Task: estimate the LDA result for Si7C4Ge3 (space group R3m) (at 1 GPa).
Answer: volume 13.5 Å³/atom

Q: What does r2SCAN give for In4Se3S (space group Pm-3m) (+3% uniaxial strain along [111], other dimensions held) (remark: doubtful)?
A: The energy relative to the unstrained cell is 5.003 meV/atom.

Task: estimate the PBEsol result for trigonal Pb2Si6CGe7 (space group P3m1) (under 1.5 GPa).
Answer: lattice constant a 3.877 Å, lattice constant c 26.32 Å, density 5.348 g/cm³, mean distance to the nearest neighbour 2.338 Å, shortest distance from C to its first shell of neighbours 1.896 Å and longest distance from C to its first shell of neighbours 1.896 Å

Task: estimate the PBEsol result for wurtzite cadmium(II) sulfide (space group P6_3mc) (-2.4% (11-20) biaxial strain) (remark: without LO-TO splitting).
Answer: top optical phonon 303 cm-1
As measured, CdS (F-43m) has a highest zone-centre phonon of 246 cm⁻¹ (film, 4.1 nm, 100 K, in situ resonant Raman).

Task: estimate the r2SCAN+rVV10 result for Ru4GeSi3 (space group Pm).
Answer: density of states within about 0.2 eV of the Fermi level 0.640 states/eV per atom

Task: estimate the PET-OMat-S (machine-learned potential) result for orthorhombic CdHgZnSe3 (space group Imm2).
Answer: volume 28.0 Å³/atom

Task: estimate the HSE06 result for monoclinic YCu2InO4 (space group C2/m).
Answer: computed smallest direct gap 2.670 eV

Task: estimate the PBE+D4 result for hexagonal InBNAs (space group P-6m2).
Answer: volume 17.9 Å³/atom